First-principles data

compound; symmetry; case; functional; remark; result; measured
BaPd2CSe; P4mm; -1% biaxial strain in the (100) plane; SCAN; -; density of states within about 0.2 eV of the Fermi level 0.328 states/eV per atom; -
cassiterite (tin dioxide); -; (001)-plane biaxial strain: +1.6%, cell clamped out of plane; GGA-PBEsol; -; "energy relative to the unstrained cell 6.580 meV/atom; mean in-plane stress, positive in tension 5.624 GPa"; -
AlAs₅Ga₄; I4̄; -; PET-OMat-S (machine-learned potential); -; volume 23.8 Å³/atom; -
MoS₄V; P6̄m2; using the TaMoS₄ cell parameters; GGA-PBE; -; magnetic moment 0.13 μB/atom; -
O₅SnTe; Pnma; -; GGA-PBE; -; formation energy -0.89 eV/atom; -
GeSi₅Sn₂; Pm; -; r²SCAN; -; "shortest distance from Si to its first shell of neighbours 2.373 Å; longest distance from Si to its first shell of neighbours 2.568 Å"; -
indium phosphide (InP); -; biaxial ε_∥ = -4.5%, (001) plane; GGA-PBE; -; calculated smallest direct gap 0.476 eV; unstrained InP (cubic (-43m), F-43m): band gap 1.35 eV
Be₂MgO₅Zn₂; Cm; -; GLLB-SC; -; hole mass (harmonic mean over directions) 1.928 m_e; -
C₂Pb₃Si; P3m1; under 3 GPa; AM05; -; density of states within about 0.2 eV of the Fermi level 0.336 states/eV per atom; -
C₃HfTa₂; Cmcm; -; GGA-PBEsol; -; volume 11.3 Å³/atom; -
Ir₂NbO₈Ti; Imm2; -; DFT-LDA; doubtful; density of states within about 0.4 eV of the Fermi level 0.314 states/eV per atom; -
Al₃BiO₆; Cm; -; GGA-PBE; -; "density 5.295 g/cm³; mean distance to the nearest neighbour 1.880 Å; lattice constant a 14.75 Å; lattice constant b 2.978 Å; lattice constant c 5.842 Å; β of the conventional cell 109.4 °"; -
MoSe₄W; P6̄m2; (0001)-plane biaxial strain: +2.25%, cell clamped out of plane; PBE+D3(BJ); -; "mean distance to the nearest neighbour 2.546 Å; shortest distance from W to its first shell of neighbours 2.549 Å; longest distance from W to its first shell of neighbours 2.549 Å"; -
Sc2InGaO6; R3; -; GGA-PBEsol; doubtful; hole mass (harmonic mean over directions) 1.473 m_e; -
AlAsB₃N₃; Pmm2; -; revPBE+D3(BJ); doubtful; hole mass (harmonic mean over directions) 0.405 m_e; -
Au₄Pd₅Sn₃; P3m1; -; GGA-PBEsol; -; density of states within about 0.4 eV of the Fermi level 0.404 states/eV per atom; -
CdZnSSe; P3m1; on the lattice of MgZnSSe; HSE06@PBE; -; calculated band gap 1.98 eV; Cd0.5Zn0.5S0.5Se0.5 (wurtzite, P63mc): band gap 2.43 eV (film, 300 K, optical transmission)
Al₃GaN₄; Cm; -; GGA-PBE; -; calculated band gap 3.57 eV; Al0.75Ga0.25N (alloy, wurtzite, P63mc): band gap 5.25 eV (film, 300 K, deep-UV photoluminescence)
Pt3SeS5; -; sheet, +0.75% biaxial strain in its plane; rSCAN; doubtful; ionization potential 6.70 eV; -
NaLiSO4; P63; -; AM05; doubtful: it includes the strain energy of another functional's geometry; formation energy -1.84 eV/atom; -
N₂OTi₂; Cmc2₁; -; GGA-PBEsol; -; longest distance from O to its first shell of neighbours 1.811 Å; -
NbNi₂Zr; Pm; -; PET-OMat-S (machine-learned potential); without LO-TO splitting; highest zone-center phonon 238 cm-1; -
Cd₂HgMgSe₄; Pmm2; -3% [010] uniaxial strain; GGA-PBE; -; "lattice constant a 4.368 Å; lattice constant b 8.442 Å; lattice constant c 6.285 Å; density 5.485 g/cm³; mean distance to the nearest neighbour 2.633 Å; shortest distance from Hg to its first shell of neighbours 2.699 Å"; -
Ca2HfO4; Pbam; -; HSE06@PBE; -; calculated smallest direct gap 5.647 eV; -